DFT results

Within r2SCAN, Al2B4N3P3 (space group C222) is found to have a volume per atom of 10 Å³/atom.
Pb5CdSe6 (space group C2/m, No. 12) was studied in PBEsol, where its volume per atom equals 27 Å³/atom.
HgZn2STe2 (space group I-4m2, No. 119) was studied in PBEsol, where its volume per atom equals 27 Å³/atom.
Within LDA, AlO (space group I4/mmm, No. 139) is found to have a volume per atom of 12 Å³/atom.
Experimentally, SrO (Fm-3m) has a volume of 17.01 Å³/atom (diffraction). rock salt SrO (space group Fm-3m, No. 225) was studied in PET-MAD-S 1.6 (machine-learned potential), where its volume per atom equals 17 Å³/atom.
Within PET-OMAD-S (machine-learned potential), GaSb (space group C2/m, No. 12) is found to have a volume per atom of 29 Å³/atom.
When unstrained GaP (F-43m) is measured, the volume is 20.24 Å³/atom (diffraction). Within PBEsol, hexagonal GaP (-1.5% biaxial strain in the (10-10) plane) is found to have a volume per atom of 20 Å³/atom.
Sr3Al2O6 (space group I4/mmm) (at 6 GPa) was studied in rigid-ion Morse (force field), where its volume per atom equals 12 Å³/atom.
Within PBEsol, Sn2Cd4SeTe5 (space group P3m1, No. 156) is found to have a volume per atom of 27 Å³/atom.
Within HSE06, La6As2PSb3 (space group C2/m, No. 12) is found to have a volume per atom of 32 Å³/atom.
KSnS3 (space group P-1, No. 2) was studied in r2SCAN, where its volume per atom equals 28 Å³/atom.
Mg2YPt2 (space group I4/mmm) was studied in HISS, where its volume per atom equals 20 Å³/atom.
Measurements on unstrained AuSn (P63/mmc) find a volume of 22.35 Å³/atom (diffraction). δ-AuSn (space group P63/mmc, No. 194) (+0.5% uniaxial strain along [0001]) was studied in rev-vdW-DF2, where its volume per atom equals 24 Å³/atom.
Mo3IrAgAl3 (space group P3m1, No. 156) was studied in PBEsol, where its volume per atom equals 16 Å³/atom.
Within MACE-MPA-0 (machine-learned potential), Mg2Hf2AsP3 (space group Pm, No. 6) (at 1.5 GPa) is found to have a volume per atom of 19 Å³/atom.
Within r2SCAN, Ga4AlP5 (space group I-4m2, No. 119) is found to have a volume per atom of 20 Å³/atom.
Within BLYP, Ag4TiTe4 (space group I-42m, No. 121) (-3% biaxial strain in the (110) plane) is found to have a volume per atom of 32 Å³/atom.
Within OFR2, IrNiSi4 (space group R-3m, No. 166) is found to have a volume per atom of 14 Å³/atom.
In experiments on Ce2O2Te (I4/mmm), the volume is 21.38 Å³/atom (diffraction). Ce2O2Te (space group P-3m1, No. 164) was studied in r2SCAN, where its volume per atom equals 22 Å³/atom.
Within PBEsol, Ta4W (space group R-3m, No. 166) is found to have a volume per atom of 17 Å³/atom.
In the lab, TlPbI3 (Cmcm) shows a volume of 40.81 Å³/atom (diffraction). Within PET-OMat-S (machine-learned potential), TlPbI3 (space group I4/mcm) is found to have a volume per atom of 47 Å³/atom.
SnSi4C5 (space group I-4, No. 82) was studied in r2SCAN, where its volume per atom equals 11 Å³/atom.
Within r2SCAN, InGaAl2N4 (space group P-42m, No. 111) is found to have a volume per atom of 12 Å³/atom.
As measured, MoAs2 (C2) has a volume of 16.77 Å³/atom (diffraction). MoAs2 (space group Cmc21, No. 36) was studied in r2SCAN, where its volume per atom equals 17 Å³/atom.